Computed values

YPtBi in F-43m, +0.8% uniaxial strain along [001]; MACE-MPA-0+D3(BJ) (machine-learned potential); lowest ω_opt(Γ) (< 0 if imaginary): 119.6 cm^-1
C3Mo2Ti2 in R3m, biaxial ε_∥ = +2%, (0001) plane; DFT (PBEsol); density of states N(E) averaged over approximately E_F ± 0.2 eV: 0.582 states/eV per atom; E(ε) − E(0): 14.45 meV per atom; mean biaxial stress (tension positive): 10.06 GPa
GeO6Si2 in C2; GW (G0W0@PBEsol); calculated VBM–CBM gap: 7.82 eV
SrSi2 in P-3m1; DFT (PBE); bulk elastic modulus: 55 GPa; vs experimental value: SrSi2 (SrSi2 type, P4332): bulk modulus = 50.3 GPa
Bi2Te in P-3m1; DFT-LDA (remark: doubtful); density of states N(E) averaged over approximately E_F ± 0.4 eV: 0.520 states/eV per atom
F5LiRb4 in R-3m; SevenNet-0 (machine-learned potential) (remark: without LO-TO splitting); highest Γ-point phonon frequency: 372 cm^-1
InN4ScY2 in P2/m, biaxial ε_∥ = -2.4%, (001) plane; DFT (PBEsol) (remark: doubtful); average high-frequency dielectric constant: 10.40; isotropically averaged refractive index n(λ → ∞): 3.225
Ge2Pb3Si in P3m1; MACE-MPA-0 (machine-learned potential); bulk elastic modulus: 38 GPa
CoMgO7V2 in C2; DFT (r2SCAN); calculated band gap on the k-point mesh, which may exceed the true gap (0 if below 0.1 eV): 1.33 eV
Ge3O8Zr in C222; DFT (PBEsol); first-shell Zr bond distance (max.): 2.082 Å
AgIn3 in P4/mmm; DFT (r2SCAN); average electron speed at the Fermi level: 10.51 10⁵ m/s
HfO4Zr in I-4m2; PET-OMat-S (machine-learned potential); Hill-averaged shear modulus G_H: 51.04 GPa; Hill Young's modulus E_H: 139.8 GPa; C11: 337.8 GPa; C12: 99.83 GPa; C13: 132.3 GPa; C33: 225.8 GPa
Al4As3Sb in Cm, +4.5% biaxial strain in the (010) plane; DFT (PBEsol); first-shell As bond distance (max.): 2.593 Å; strain perpendicular to the (010) plane: -2.306 %
NbSi6Ta2 in C222, biaxial ε_∥ = +1.5%, (001) plane; DFT-LDA; density of states N(E) averaged over approximately E_F ± 0.2 eV: 0.351 states/eV per atom
Cd2SSe in P3m1, at 0.5 gigapascals; SevenNet-l3i5 (machine-learned potential); V/N: 27.8 Å³ per atom
Ba2SrTi3O9 in Cmmm, at 8 GPa; DFT (r2SCAN); conduction-band effective mass: 0.60 m_e
Te in Pm-3m, biaxial ε_∥ = -1.5%, (110) plane; MS2; V/N: 30.4 Å³ per atom; vs experimental value: unstrained Te (P3221): volume = 33.77 Å³/atom (diffraction)
As3Ga2In4P3 in Cm; revTPSS; calculated VBM–CBM gap: 0.16 eV
Na2Nb2O3Se3 in R3; DFT (PBE); enthalpy of formation: -1.42 eV atom⁻¹
NiFe in Pm-3m; DFT (PBE); enthalpy of formation: 0.07 eV atom⁻¹
Al3GaO6 in R3, +4.5% uniaxial deformation along [0001]; DFT (PBEsol); average Poisson strain: -0.808 %
Ba2Bi in I4/mmm; DFT (PBEsol); density of states N(E) averaged over approximately E_F ± 0.2 eV: 0.637 states/eV per atom
Fe4GdSc in F-43m, at 3 gigapascals; DFT (PBEsol) (remark: not the ground state); V/N: 13.9 Å³ per atom
NSc in P63/mmc, NiAs-type starting geometry; DFT (PBE); volumetric mass density: 4.131 g/cm^3; average nearest-neighbor distance: 2.282 Å; unit cell dimension a: 3.150 Å; lattice parameter c: 5.517 Å; minimum nearest-neighbour distance for Sc: 2.282 Å; vs experimental value: NSc (Fm-3m): density = 4.298 g/cm³ (X-ray)
InAlSeTe in P3m1; DFT-LDA (remark: doubtful: the gap is so narrow that the bands may be inverted); hole eff. mass (directional harmonic avg.): 0.318 m_e
C5Si4Sn in I-4m2; DFT (r2SCAN); V/N: 11.3 Å³ per atom
O4SiTi in P2/c, at 8 gigapascals; rigid-ion Morse (force field); V/N: 9.9 Å³ per atom
PdAg3 in Pnnm; DFT (r2SCAN); density of states N(E) averaged over approximately E_F ± 0.2 eV: 0.324 states/eV per atom
La2LuO6Y in P21/c; DFT (PBE); calculated minimum vertical band gap: 4.482 eV
cubic perovskite AgO3Ta, biaxial ε_∥ = +1.5%, (001) plane; GW (G0W0@PBE); calculated minimum vertical band gap: 3.548 eV
GdPd3 in Pm-3m, biaxial ε_∥ = +0.8%, (110) plane; DFT (r2SCAN); magnetization M: 1.81 μB/atom; vs experimental value: unstrained GdPd3 (cubic AuCu3 type, Pm-3m): saturation moment per atom = 1.75 μB (1.8 K, isothermal magnetisation)
F9NiRbZn3 in P-6c2; PBE+U; enthalpy of formation: -2.58 eV atom⁻¹